At the TM level, YSc₂InN₄ [Pmmm] (+2.25% (010) biaxial strain) shows a cell volume per atom of 13.0 Å3/atom.
At the DFT-r2SCAN level, K₂H₂TeS [Cm] shows a cell volume per atom of 25.5 Å3/atom.
At the DFT-r2SCAN level, Al3BP4 [R3m] (on the lattice of Al3BAs4) shows a mean nearest-neighbour (NN) spacing of 2.299 angstrom and a mean first-shell distance ⟨R⟩ for the P site of 2.373 angstrom.
At the MS-PBEl level, Ti₆HfAl [P-6m2] shows a DOS near E_F (about ±0.4 eV) of 1.043 states/eV per atom and an excess enthalpy over a mechanical mixture of P63/mmc Ti₃Al and P63/mmc Ti₃Hf of 61.93 meV per atom.
According to mBEEF, CaCu4In [F-43m] has a DOS near E_F (about ±0.2 eV) of 0.448 states/eV per atom.
At the DFT-PBEsol level, BaGeF₆ [R-3m] shows a Hill shear modulus of 26.02 GPa, a Hill Young's modulus E_H of 67.97 GPa, a second-order elastic constant C11 of 95.81 GPa, a second-order elastic constant C12 of 42.78 GPa and a second-order elastic constant C13 of 31.00 GPa.
According to GFN1-xTB (tight binding), ordered In₀.₂₅Al₀.₇₅P [P-4m2] (external pressure of 1 GPa) has a cell volume per atom of 22.4 Å3/atom.
According to HSEsol, NbVN₂ [Pmm2] ((3+3) SL) has a DOS near E_F (about ±0.4 eV) of 0.090 states/eV per atom.
According to PET-MAD-S 1.6 (machine-learned potential), Ca3Mg3La4 [P2/m] (remark: doubtful: the cells may differ in a second way, such as a distortion that only some of them made, so their differences needn't come from the stated change) has a maximum zone-centre phonon frequency ω_max of the modelled cell of 199.1 cm-1.
According to GW (G0W0 from HSE06), SrTiO₃ [R3c] has a theoretical direct band gap of 3.999 eV. In the lab, SrTiO3 (Pm-3m) shows a smallest direct gap of 3.85 eV (spectroscopic ellipsometry at room temperature).
At the LC-ωPBE level, GaAlBAs₃ [P3m1] (+3% (0001) biaxial strain) shows a theoretical band gap of 5.40 eV.
According to DFT-PBEsol, Hf₄PtPd [P4/mmm] ([001] axis strained uniaxially by -1.2%) has a softest optical mode frequency at q = 0 (negative if unstable) of 62.27 cm-1.